Simulation summary

HSE06+D3(BJ) run on LaMnAs (P4/nmm) (remark: doubtful) finished: minimum optical phonon frequency ω_min at the Γ point (imaginary modes negative) = 86.41 1/cm
r2SCAN run on TiNi5 (Cmmm) finished: minimum optical phonon frequency ω_min at the Γ point (imaginary modes negative) = 184.9 1/cm
rVV10 run on TaWNb2S8 (P3m1) finished: minimum optical phonon frequency ω_min at the Γ point (imaginary modes negative) = 13.81 1/cm
PBEsol run on Zr2CP (R-3m) finished: minimum optical phonon frequency ω_min at the Γ point (imaginary modes negative) = 168.4 1/cm
PBEsol run on MgCd2O3 (Immm) finished: minimum optical phonon frequency ω_min at the Γ point (imaginary modes negative) = 110.8 1/cm
PET-OMat-S (machine-learned potential) run on BaSr3Ag4Sb4 (C2/m) finished: minimum optical phonon frequency ω_min at the Γ point (imaginary modes negative) = 29.41 1/cm
r2SCAN+D3(BJ) run on Ca3Sb2S4Te2 (R-3m), +1.5% biaxial strain in the (0001) plane finished: minimum optical phonon frequency ω_min at the Γ point (imaginary modes negative) = 24.42 1/cm
PBEsol run on GaAl4P2As3 (I-4m2), -1.5% uniaxial strain along [110] finished: minimum optical phonon frequency ω_min at the Γ point (imaginary modes negative) = 70.77 1/cm, direction-averaged optical dielectric constant = 9.508, isotropically averaged refractive index n(λ → ∞) = 3.083
PET-OMat-S (machine-learned potential) run on MnNiF6 (R-3) finished: minimum optical phonon frequency ω_min at the Γ point (imaginary modes negative) = 121.1 1/cm
PET-OMat-S (machine-learned potential) run on V4NbC4 (I4/m) finished: minimum optical phonon frequency ω_min at the Γ point (imaginary modes negative) = 169.1 1/cm
HSE06 run on ScIrRhSi2 (I-4m2) finished: minimum optical phonon frequency ω_min at the Γ point (imaginary modes negative) = 128.9 1/cm
r2SCAN run on LiNbO3-type MgTiO3 (R3c), +2% uniaxial strain along [11-20] finished: minimum optical phonon frequency ω_min at the Γ point (imaginary modes negative) = 244.3 1/cm, direction-averaged optical dielectric constant = 4.696, isotropically averaged refractive index n(λ → ∞) = 2.167; vs measured: unstrained MgTiO3 (geikielite (hexagonal), R-3): refractive index = 2.19 (mean index)
MACE-MPA-0+D3(BJ) (machine-learned potential) run on NbS2IBr (P-1) finished: minimum optical phonon frequency ω_min at the Γ point (imaginary modes negative) = 58.29 1/cm
MACE-MPA-0 (machine-learned potential) run on CsKAgSb (P21/m), -3.6% biaxial strain in the (001) plane, other dimensions held finished: minimum optical phonon frequency ω_min at the Γ point (imaginary modes negative) = 35.54 1/cm
PBEsol run on HfZr3Ge2N2 (P3m1) finished: minimum optical phonon frequency ω_min at the Γ point (imaginary modes negative) = 74.97 1/cm, ρ_ab (phonon-limited, 300 K) = 15.11 μΩ cm, phonon-limited resistivity along the c axis at room temperature = 36.73 μΩ cm, λ = 0.513, electron mean free path λ (300 K) = 6.162 nm
MACE-MPA-0 (machine-learned potential) run on SrLa2Ga3 (P4/mmm) finished: minimum optical phonon frequency ω_min at the Γ point (imaginary modes negative) = 54.94 1/cm
PBEsol run on AgBiF4 (I41/amd) finished: minimum optical phonon frequency ω_min at the Γ point (imaginary modes negative) = 53.68 1/cm, direction-averaged optical dielectric constant = 3.502, isotropically averaged refractive index n(λ → ∞) = 1.871, birefringence (n_e − n_o) = 0.028
PET-OMAD-S (machine-learned potential) run on ZrTaMoSi6 (P2) finished: minimum optical phonon frequency ω_min at the Γ point (imaginary modes negative) = 125.9 1/cm
r2SCAN+D4 run on lithium hydride (R3m), -1.5% biaxial strain in the (0001) plane finished: minimum optical phonon frequency ω_min at the Γ point (imaginary modes negative) = 220.7 1/cm, direction-averaged optical dielectric constant = 3.781, isotropically averaged refractive index n(λ → ∞) = 1.945, birefringence (n_e − n_o) = 0.026; vs measured: unstrained LiH (Fm-3m): electronic permittivity = 3.6 (table mostly at 300 K), refractive index = 1.9 (prism indices at 436-589 nm extrapolated to infinite wavelength)
r2SCAN run on Be4Se3O (P-43m), -2% uniaxial strain along [110] finished: minimum optical phonon frequency ω_min at the Γ point (imaginary modes negative) = 152.7 1/cm, direction-averaged optical dielectric constant = 5.514, isotropically averaged refractive index n(λ → ∞) = 2.348
PBEsol run on TlSe3Cl (R3m) finished: minimum optical phonon frequency ω_min at the Γ point (imaginary modes negative) = -50.17 1/cm
HSE06 run on VWPd2 (Cmmm) finished: minimum optical phonon frequency ω_min at the Γ point (imaginary modes negative) = 73.66 1/cm
HSE06 run on V4CrNi (P4/mmm) finished: minimum optical phonon frequency ω_min at the Γ point (imaginary modes negative) = 75.14 1/cm
rVV10 run on SnCd4Se4Te (R3m), on the lattice of SnGe4Se4Te finished: minimum optical phonon frequency ω_min at the Γ point (imaginary modes negative) = 28.80 1/cm
PET-OMat-S (machine-learned potential) run on Mg8In (I4/mmm) finished: minimum optical phonon frequency ω_min at the Γ point (imaginary modes negative) = 95.62 1/cm
PBEsol run on TiCuB (Cmcm), -0.75% biaxial strain in the (001) plane finished: minimum optical phonon frequency ω_min at the Γ point (imaginary modes negative) = 189.7 1/cm
r2SCAN run on BaSrPdGa (R3m), at 6 GPa finished: minimum optical phonon frequency ω_min at the Γ point (imaginary modes negative) = 95.30 1/cm
HSE06 run on W2ZnS4 (Fd-3m) finished: minimum optical phonon frequency ω_min at the Γ point (imaginary modes negative) = -413.3 1/cm
r2SCAN run on Pt3Cu2 (R-3m), at 8 GPa finished: minimum optical phonon frequency ω_min at the Γ point (imaginary modes negative) = 48.92 1/cm
r2SCAN+D3(BJ) run on Al3InPAsSb2 (Amm2) finished: minimum optical phonon frequency ω_min at the Γ point (imaginary modes negative) = 54.51 1/cm
PET-OMat-S (machine-learned potential) run on LaCo2Al (R-3m), on the lattice of LaPd2Al finished: minimum optical phonon frequency ω_min at the Γ point (imaginary modes negative) = 73.02 1/cm
r2SCAN run on Ba2SrO3 (Immm), -3% uniaxial strain along [010] finished: minimum optical phonon frequency ω_min at the Γ point (imaginary modes negative) = 59.99 1/cm, direction-averaged optical dielectric constant = 3.808, isotropically averaged refractive index n(λ → ∞) = 1.951